Calculated properties

Crystal, Space group, System, experimental value, Functional, Cell volume per atom [Å³ per atom]
ZnNaSb, P4/nmm, -2% biaxial strain in the (001) plane, unstrained ZnNaSb (P4/nmm): volume = 24.61 Å³/atom (diffraction), PBEsol, 23
A15 V₃As, Pm3̄n, -, -, LDA, 12
β-brass (ZnCu), Pm3̄m, -, volume = 12.77 Å³/atom (diffraction), PBEsol, 12
zinc blende ZnS, -, +3% uniaxial strain along [001], unstrained ZnS (F-43m): volume = 19.78 Å³/atom (diffraction), LDA, 19
Ta₂Si, I4/mcm, at 12 GPa, -, PBEsol, 15
ZnTe, -, +3% uniaxial strain along [111], unstrained ZnTe (F-43m): volume = 28.22 Å³/atom (diffraction), PBE, 30
ZnO, F-43m, +1.5% biaxial strain in the (001) plane, "unstrained ZnO (P63mc): volume = 11.90 Å³/atom (293 K, diffraction)", PET-MAD-S 1.6+D3(BJ) (machine-learned potential), 12
CdCl2, R-3m, -, volume = 24.94 Å³/atom (diffraction), PBE+D3, 25
hexagonal Na₃Sb, -, -, volume = 29.48 Å³/atom (diffraction), LDA, 27
Zn₂SrN₂, P3̄m1, -, -, PBEsol, 13
Ta₂ZrC₃, P3̄m1, -, -, r²SCAN, 12
rock salt SrO, Fm3̄m, -, volume = 17.01 Å³/atom (diffraction), PBEsol+D3(BJ), 16
Mg₂CaAs₂, P3̄m1, -, volume = 23.26 Å³/atom (diffraction), PET-OMAD-S (machine-learned potential), 23
Sr3PbSe4, Pm-3m, -, -, PET-OMAD-S (machine-learned potential), 29
NbC, P6̄m2, -, NbC (Fm-3m): volume = 11.16 Å³/atom (diffraction), PBEsol, 11
A15 Zr3Sn, Pm-3n, -, volume = 22.31 Å³/atom (diffraction), r²SCAN, 22